DFT results

At the PET-OMATPES (a learned potential that was trained on r2SCAN), at its own relaxed structure and not DFT's level, monoclinic B4C (boron carbide) [Cm, monoclinic] shows a volume of 7.2 Å³ per atom.
At the DFT-PBEsol level, alpha-boron suboxide shows a theoretical band gap of 1.84 eV.
At the hybrid DFT (HSE06) level, Ba6BiB3S12 [P21/c] shows a lattice constant a of 13.009 Å, a lattice constant b of 21.185 Å, a lattice constant c of 8.511 Å and a cell angle β of 102.07 degrees.
According to rev-vdW-DF2, ZrSi2 [Cmcm] has an elastic constant C33 of 280 GPa, an elastic constant C44 of 106 GPa and an elastic constant C66 of 109 GPa.
According to rev-vdW-DF2, Na2Ti2Sb2O [I4/mmm] has an energy of formation of -1.14 eV per atom.
At the AM05 level, trigonal RbFeMo2O8 (rubidium iron molybdate) [P-3m1, trigonal] (remark: in its own antiferromagnetic order) shows a net moment of 0.00 μB per atom.
According to vdW-DF2, pyrochlore KOs2O6 has a spin moment of Os of 0.00 μB.
At the r2SCANh level, tetragonal barium molybdate shows an isotropic shear modulus of 26.3 GPa, an isotropic Young's modulus of 69.5 GPa, an isotropic Poisson's ratio of 0.320, an elastic constant C11 of 99.6 GPa, an elastic constant C12 of 57.0 GPa and an elastic constant C13 of 45.7 GPa.
At the r2SCAN+rVV10 level, tetragonal RuIn3 intermetallic [P42/mnm, tetragonal] shows a cohesive energy of 3.89 eV per atom.
According to DFT-PBE, CsCl-type YRh has a lattice constant a of 3.434 Å. Experiment gives YRh (Pm-3m) a = 3.407 Å (B2 (CsCl type), superlattice lines not detected).
At the hybrid DFT (HSE06) level, cyanospinel potassium tetracyanomercurate shows a lattice constant a of 12.921 Å. In the lab, K2Hg(CN)4 (Fd-3m) shows a = 12.79 Å (H1_1 (spinel type), diffraction).
At the AM05 level, hexagonal Ti5Ge3 (titanium germanide) [P63/mcm, hexagonal] shows a volume of 15.6 Å³ per atom. Experimentally, it has a volume of 16.06 Å³/atom (diffraction).
According to optB86b-vdW, GGG (gadolinium gallium garnet) has a spin moment of Gd of 6.83 μB.
According to BLYP, orthorhombic barium disilicate has a static permittivity of 9.0. As measured, it has a static permittivity of 6.7 (polycrystal, 92% dense, Hakki-Coleman resonator).
According to r2SCAN+rVV10, cubic Laves phase cerium dialuminide has a cohesive energy of 4.44 eV per atom.
At the CAM-B3LYP level, cubic CdIn2S4 (cadmium indium sulfide) [Fd-3m, cubic] (structure relaxed at the r²SCAN level) shows a theoretical band gap of 4.74 eV. In the lab, it shows a band gap of 2.2 eV (single crystal, 0 K, electrical measurements).